DFT results

At the r²SCAN level, ThAuGe [P-6m2] shows a calculated E_gap of 0.0 eV. In experiments on NaSnP (P63mc), the band gap is 0.95 eV (powder, diffuse reflectance). According to GW (G0W0 from r2SCAN), NaSnP [R3m] (start: r²SCAN) has a calculated E_gap of 1.2 eV. Experimentally, FePS (P21/c) has a band gap of 0.25 eV (arsenopyrite type, ceramic, thermal gap, from resistivity above 500 K, resistivity vs temperature). At the HSE06 level, FePS [P2_1/c] shows a calculated E_gap of 1.0 eV. According to HSE06, Tm2PtO2S2Cl2 [P-3m1] (remark: 4f levels left out) has a calculated E_gap of 2.4 eV. According to r²SCAN, Rb4ZrTe3Se [Pnma] has a calculated E_gap of 2.6 eV. According to DD-r2SCANH with spin-orbit coupling, TlBa2TaO6 [Fm-3m] has a calculated E_gap of 4.5 eV. At the HSE06 level, PtGa2Cl6 [Fm-3m] shows a calculated E_gap of 2.5 eV. At the GW (G0W0 from r2SCAN) level, YOBr [P4/nmm] shows a calculated E_gap of 6.8 eV. According to HSE06, CsNbS2 [P6_3/mmc] has a calculated E_gap of 0.4 eV. At the r²SCAN level, Li5SrIr2 [P4/mmm] shows a calculated E_gap of 0.0 eV. Experiment gives GaN (wurtzite, P63mc) a band gap of 3.4 eV (at Γ). According to r2SCAN+rVV10, 4H-GaN [P6_3mc] has a calculated E_gap of 2.3 eV. According to DD-r2SCANH with spin-orbit coupling, Na5NbO5 [C2/c] has a calculated E_gap of 6.0 eV. At the HSE06 level, Li2GeSiO5 [P1] shows a calculated E_gap of 5.7 eV. According to HSE06, PtI2Br2 [Cmmm] has a calculated E_gap of 0.9 eV. According to DD-r2SCANH with spin-orbit coupling, Cu2P2SeS [P2_1] has a calculated E_gap of 1.2 eV. Measurements on SbF3 (Ama2) find an optical gap of 4.3 eV (UV-vis-NIR absorption edge). At the DD-r2SCANH with spin-orbit coupling level, SbF3 [C2] shows a calculated E_gap of 7.7 eV. At the HSE06 level, Cs4RbVO4 [I4_1/a] shows a calculated E_gap of 0.0 eV. In the lab, InBr (Cmcm) shows a band gap of 2.13 eV (single crystal, 2 K, wavelength-modulated absorption). At the optB86b-vdW level, InBr [Cmcm] shows a calculated E_gap of 1.0 eV. At the HSE06 level, NaAlTe2 [I-42d] shows a calculated E_gap of 3.1 eV. At the HSE06 level, NaPbSbS3 [Cm] shows a calculated E_gap of 1.2 eV. According to r²SCAN, Ga12P10Se2S [P2_1] has a calculated E_gap of 1.9 eV. According to r²SCAN, KScCr2O8 [C2/m] has a calculated E_gap of 2.7 eV. At the r2SCAN+rVV10 level, PbPdF6 [R-3] shows a calculated E_gap of 2.0 eV. Measurements on SiO2 (quartz, P3121) find a band gap of 9.0 eV (approximate). According to r2SCAN+rVV10, SiO2 [Pmn2_1] has a calculated E_gap of 6.3 eV.